* KClF in I4/mmm: r2SCAN B0 25 GPa
* CuAl3O6 in Cm: r2SCAN+U B0 190 GPa
* As2HfMg in P-3m1: r2SCAN B0 85 GPa
* CNbTa in Pnma: PBEsol B0 260 GPa
* CoFe3Sc2 in Cmcm: r2SCAN B0 126 GPa
* Cu2Te2Se in P-1: r2SCAN B0 37 GPa
* K2Ba4C12H7 in P-3m1: r2SCAN+rVV10 B0 70 GPa
* LiN5Ta3Ti in Cmcm: r2SCAN B0 294 GPa
* Ni3Cu2Al5 in R-3m: r2SCAN B0 162 GPa
* Co39Ga38Zr3 in P4/m: r2SCAN B0 176 GPa
* AcTe3 in Cmcm: r2SCAN+D4 B0 39 GPa
* Cu2KLiO12Si4 in C2/m: r2SCAN+U B0 69 GPa
* Cu5F2LiNa4O6 in P21/m: r2SCAN B0 49 GPa
* InSe in R-3m: r2SCAN+rVV10 B0 28 GPa [measured: InSe (3-layer polytype, R3m): bulk modulus 24 GPa (single crystal, single-crystal X-ray diffraction under pressure)]
* Bi6Hf2O18Rb7Sc in P-31m: r2SCAN B0 32 GPa
* Ca2FeGaO6 in P21/c: r2SCAN+rVV10 B0 187 GPa
* C7Ta2Ti6 in Fm-3m: r2SCAN B0 258 GPa
* N2SiYb in I-42d: r2SCAN B0 153 GPa
* KBaCu4S4 in Cmmm: r2SCAN B0 61 GPa
* CaCo3MgNaSi3Zr in P4mm: r2SCAN+rVV10 B0 46 GPa
* AsCaLi in P4/nmm: r2SCAN+rVV10 B0 49 GPa
* ZnAl2Te4 in I-4: r2SCAN B0 35 GPa
* Ge3Se4 in C2/m: r2SCAN+rVV10 B0 56 GPa
* Mo2Pd in P-1: r2SCAN B0 237 GPa
* Y5Nb2O12 in C2/m: r2SCAN B0 161 GPa
* BaBe13 in Fm-3c: PBEsol B0 92 GPa
* Ag5CuIn2 in P4/mmm: r2SCAN B0 96 GPa
* In7NbSb8 in F-43m: r2SCAN+rVV10 B0 48 GPa
* Ba4CuIr4Mn in P2/m: r2SCAN B0 33 GPa
* La2Ni4ScTh in Pm: r2SCAN B0 77 GPa
* Mo12O48SbVZr4 in P3: r2SCAN+rVV10 B0 37 GPa
* Ni2SnSe2 in I4/mmm: r2SCAN+rVV10 B0 66 GPa